First-principles data

Compound, Space group, Case, Functional, Volume [Å³ per atom], experimental value
gittinsite (ZrCaSi2O7), -, -, r²SCAN, 12, volume 12.38 Å³/atom (diffraction)
PbSi3CGe3, R3m, -, r²SCAN, 21, -
InAl2P3 (indium aluminum phosphide), "P3m1, trigonal", at 1 GPa, GFN1-xTB (tight binding), 23, -
BAl3N2P2, "P3m1, trigonal", -, r2SCAN+SOC, 14, -
HfZrTiS6 (hafnium zirconium titanium sulfide), "Cm, monoclinic", -2.4% uniaxial strain along [010], r2SCAN+D3(BJ), 21, -
Mg-Ti-Ir-Zn compound MgTiIrZn, "F-43m, cubic", -, BLYP, 16, -
B19 PtV, -, -, HSE06, 14, PtV (P4/mmm): volume 14.08 Å³/atom (diffraction)
CaLa2ZrO6, R3, -, PBEsol, 15, -
W-Ni compound WNi4, "I4/m, tetragonal", -, PBEsol, 11, volume 11.67 Å³/atom (diffraction)
SrAuPtSi2 (strontium gold platinum silicide), "I-4m2, tetragonal", -, TM, 19, -
HfVS3Se, "P3m1, trigonal", -, vdW-DF-cx, 20, -
ScHfW4, F-43m, -, SCAN, 18, -